Computed values

Formula & Space group & System & Functional & Remark & Result & observed \\
\hline
AgHf4N2Sn & P-6m2 & - & WC & - & density of states within about 0.2 eV of the Fermi energy 0.401 states/eV per atom & - \\
In3Ga3As4Bi2 & P3m1 & - & r2SCAN meta-GGA & - & ΔH_f -0.22 eV per atom & - \\
BaPdO3 & C2/m & - & OFR2 & - & total energy with respect to the P63mc structure -0.62 meV atom⁻¹ & - \\
SeZn & - & uniaxial strain ∥ [110]: +1%, transverse dimensions constant & r2SCAN meta-GGA & - & theoretical E_gap 1.81 eV & unstrained SeZn (cubic, F-43m): band gap = 2.67 eV (300 K) \\
Cu7Ti & Fm-3m & - & r2SCAN meta-GGA & - & theoretical E_gap 0.00 eV & - \\
Au3TaSe4 & P-43m & - & HSE06 hybrid DFT & - & K_0 31 GPa & - \\
O5SiV2 & I41/amd & -4.5% strain applied along the [001] axis & MACE-MPA-0 (machine-learned potential) & - & frequency of the lowest Γ-point optical mode (negative values denote imaginary frequencies) 102.3 cm-1 & - \\
MgInF6 & Fm-3m & - & DFT-LDA & - & K_0 75 GPa & - \\
AsCl3FRb & P1 & - & AM05 & - & ΔH_f -1.47 eV per atom & - \\
AlCuSe2 & P42/m & - & optPBE-vdW & - & mean atomic volume 27.0 Å³ per atom & AlCuSe2 (I-42d): volume = 21.54 Å³/atom (diffraction) \\
Ti2SnN & R-3m & on the lattice of Ti2GeN & r2SCAN meta-GGA & - & mean nearest-neighbour (NN) spacing 2.236 angstrom; mean distance between the tin site and the 12 closest atoms 2.920 angstrom & - \\
C3NNb4 & Cmmm & - & DFT-LDA & - & mean atomic volume 10.8 Å³ per atom & - \\
HfS4Se2Sn2 & Cm & (001) in-plane biaxial strain of +2.4% & r²SCAN+D3(BJ) & - & maximum first-shell bond length around sulfur 2.726 angstrom; ε_⊥ (normal to the (001) plane) -1.744 % & - \\
Ti2ZrS5Se & P3m1 & - & PBEsol+DMFT & - & largest local d moment surviving at long times in the paramagnet 0.034 μ_B; largest unscreened (instantaneous) d-shell local moment 1.451 μ_B; mass enhancement m*/m 1.030 & - \\
In2GaAl2N5 & I-4m2 & - & DFT (PBEsol) & - & directional harmonic mean hole mass ⟨1/m_h*⟩⁻¹ 0.339 m_e; Voigt–Reuss–Hill shear modulus 81.64 GPa; Young's modulus E in the Hill approximation 211.1 GPa; C11 308.4 GPa; C12 62.55 GPa & - \\
AgCo2Si2 & P4/mbm & cell parameters taken from Co2CuSi2 & r2SCAN meta-GGA & - & theoretical E_gap 0.00 eV & - \\
CaIr2SiSn & I4mm & - & DFT (PBEsol) & - & mean atomic volume 18.7 Å³ per atom & - \\
B2O9S2 & C2 & - & SCAN+rVV10 & - & mean atomic volume 10.3 Å³ per atom & - \\
HgP2 & Pna21 & - & r²SCAN+D4+SOC & - & mean atomic volume 22.5 Å³ per atom & - \\
Ti2N2O & Cmc21 & - & PET-OMAD-S (machine-learned potential) & without LO-TO splitting & highest Γ-point phonon frequency 854 cm-1 & - \\
CsScSe2 & C2/c & - & GW (G₀W₀@HSE06) & - & theoretical E_gap 4.23 eV & - \\
Mg2ScSn & P4/mmm & - & SG4 & - & density of states within about 0.2 eV of the Fermi energy 0.373 states/eV per atom; avg. Fermi velocity v_F 6.452 10⁵ m/s & - \\
NbMnRuIr & F-43m & - & PET-OMat-S (machine-learned potential) & - & Voigt–Reuss–Hill shear modulus 89.12 GPa; Young's modulus E in the Hill approximation 237.6 GPa; C11 307.4 GPa; C12 201.9 GPa; C44 126.6 GPa; Poisson's ratio (Voigt–Reuss–Hill average) 0.333 & - \\
YZn5 & F-43m & - & WC & - & density of states within about 0.2 eV of the Fermi energy 0.386 states/eV per atom & - \\
InV3 & Pm-3n & - & BEEF-vdW & - & frequency of the lowest Γ-point optical mode (negative values denote imaginary frequencies) 62.49 cm-1 & - \\
IrZn2 & Fm-3m & - & r2SCAN meta-GGA & - & mean atomic volume 16.6 Å³ per atom & - \\
AlF6Sr & Fm-3m & - & HSEsol & - & frequency of the lowest Γ-point optical mode (negative values denote imaginary frequencies) 38.70 cm-1 & - \\
Ca3PdAs4 & Immm & on the lattice of Sr3PdAs4 & r2SCAN meta-GGA & - & density of states within about 0.2 eV of the Fermi energy 0.273 states/eV per atom & - \\
ilmenite-type LiNbO3 & R-3 & (11-20) in-plane biaxial strain of -1% & r2SCAN meta-GGA & - & mean atomic volume 11.0 Å³ per atom & unstrained LiNbO3 (R-3): volume = 11.26 Å³/atom (diffraction) \\
AlKO2 & P41212 & - & HSE06 hybrid DFT & - & theoretical minimum direct band gap 5.572 eV & - \\
ordered Sn0.5Ge0.5 & C2/m & - & DFT (PBEsol) & - & mean atomic volume 28.5 Å³ per atom & - \\
Mo2CuAl9 & P312 & - & PET-MAD-S 1.6 (machine-learned potential) & - & C44 89.40 GPa; Poisson's ratio (Voigt–Reuss–Hill average) 0.251 & - \\